Calculated properties

gallium arsenide, (110) surface, 10.0 Å thick by DFT-PBEsol => calculated smallest direct gap 1.044 eV [measured: bulk GaAs (sphalerite, F-43m): band gap 1.42 eV (298 K)]
InAlS3 (Cm), sheet, 2 layers by HSE06@PBE => calculated smallest direct gap 2.627 eV
WMoS4 (Pmma, #51), two-dimensional structure, layer count 2 by PBE0@PBE => calculated smallest direct gap 2.864 eV [measured: bulk WMoS4 (alloy, P63/mmc): smallest direct gap 1.92 eV (80 K, reflectance)]
NaInO2 (R-3m), (10-10) surface, 5.7 Å film by WC => calculated smallest direct gap 0.699 eV [measured: bulk NaInO2 (R-3m): band gap 3.9 eV (powder)]
SiGe2N4 (P2_1/m, #11), (010) surface, 7.6 Å thick by BLYP => calculated smallest direct gap 1.016 eV
Mg2SO (P4/mmm, #123), (110) surface, 9.7 Å thick by PBE0@PBE => calculated smallest direct gap 5.172 eV
InGaAlN3 (P21) by PBE0@PBE => calculated smallest direct gap 3.521 eV
RbLaO2 (R-3m, #166), (11-20) surface, 5.6 Å thick by HSE06@PBE => calculated smallest direct gap 2.685 eV
CsCl-type thallium iodide by HSE06@PBE => calculated smallest direct gap 2.562 eV [measured: TlI (Cmcm): band gap 2.8 eV]
InGaS3 (R3c, #161), (11-20) surface, 9.5 Å thick by r2SCAN+D3(BJ) => calculated smallest direct gap 1.501 eV [measured: bulk InGaS3 (P61): band gap 2.73 eV (imaging spectroscopic ellipsometry)]
o-hafnium oxide (Pca2_1, #29), (100) surface, 7.8 Å thick by DFT-PBEsol => calculated smallest direct gap 4.123 eV [measured: bulk HfO2 (phase not stated): smallest direct gap 5.9 eV]
alpha-sodium metavanadate, (001) surface, 5.5 Å thick by DFT-PBEsol => calculated smallest direct gap 3.238 eV [measured: bulk NaVO3 (C2/c): band gap 3.1 eV (powder, 295 K, diffuse reflectance)]
Sn2GeSSe5 (Cm, #8), two-dimensional structure, layer count 3 by HSE06@PBE => calculated smallest direct gap 1.040 eV
BiSbTe3 (C2/m, #12), two-dimensional structure, 1L by PBE0@PBE => calculated smallest direct gap 1.993 eV
ZnTe (P6422), (11-20) surface, 7.8 Å film by DFT-HSE06 => calculated smallest direct gap 1.336 eV [measured: bulk ZnTe (F-43m): band gap 2.26 eV]
cesium hexabromoselenate (Fm-3m, #225) by HSE06@PBE => calculated smallest direct gap 2.907 eV
Na2LiN3O6 (Imm2, #44), (010) surface, 15.4 Å thick by HSE06@PBE => calculated smallest direct gap 4.294 eV
B2NP (R3m, #160), (11-20) surface, 8.7 Å thick by HSE06@PBE => calculated smallest direct gap 1.944 eV
monoclinic GaAlO3 (C2/m), (110) surface, 8.7 Å film by DFT-PBE => calculated smallest direct gap 2.698 eV [measured: GaAlO3 (alloy, R-3c): band gap 6.45 eV (film, XPS energy-loss onset)]
γ-copper(I) iodide, (110) surface, 14.7 Å thick by HSE03 => calculated smallest direct gap 2.653 eV [measured: bulk CuI (F-43m): band gap 2.95 eV (298 K)]
SnSiO4 (Pmn2_1, #31), (100) surface, 4.5 Å thick by HSE06+D3(BJ) (remark: doubtful: the cell's symmetry or starting geometry may have kept it from a lower structure) => calculated smallest direct gap 0.772 eV
Li3Zn2SbO6 (C2/m, #12), (010) surface, 9.0 Å thick by DFT (LDA) => calculated smallest direct gap 2.616 eV
scheelite-type barium tungstate, (001) surface, 9.7 Å thick by DFT-PBE => calculated smallest direct gap 4.533 eV
PbSe (Cmcm), sheet, 2 layers by DFT (LDA) => calculated smallest direct gap 0.992 eV [measured: bulk PbSe (rocksalt, Fm-3m): smallest direct gap 0.29 eV (300 K, direct)]
SnGeO4 (P2_1/c, #14), (010) surface, 9.9 Å thick by DFT-PBEsol => calculated smallest direct gap 0.951 eV
ZrTiN2Cl2 (P2/m, #10), two-dimensional structure, layer count 2 by LDA+U => calculated smallest direct gap 1.628 eV
SnSi3C4 (P3m1, #156), (11-20) surface, 8.0 Å thick by DFT-PBE => calculated smallest direct gap 0.541 eV
cinnabar mercury telluride, (10-10) surface, 10.9 Å thick by DFT-PBE => calculated smallest direct gap 0.903 eV [measured: bulk HgTe (F-43m): band gap 0.0 eV (300 K)]
ScGaN2 (Pmn2_1, #31), (100) surface, 10.0 Å thick by AM05 => calculated smallest direct gap 2.685 eV
α-quartz germanium dioxide (P3_221, #154), (0001) surface, 7.7 Å thick by DFT-HSE06 => calculated smallest direct gap 4.269 eV [measured: bulk GeO2 (hexagonal, quartz type, P3121): band gap 6.6 eV]
SnSSe (C2/m), sheet, 1 layer by LDA (VWN) => calculated smallest direct gap 0.944 eV
Ga2TeSe (R3m, #160), two-dimensional structure, 1L by PW91 => calculated smallest direct gap 1.247 eV [measured: GaTe0.5Se0.5 (alloy, monoclinic, C2/m): band gap 1.8 eV (nanostructure, photoluminescence)]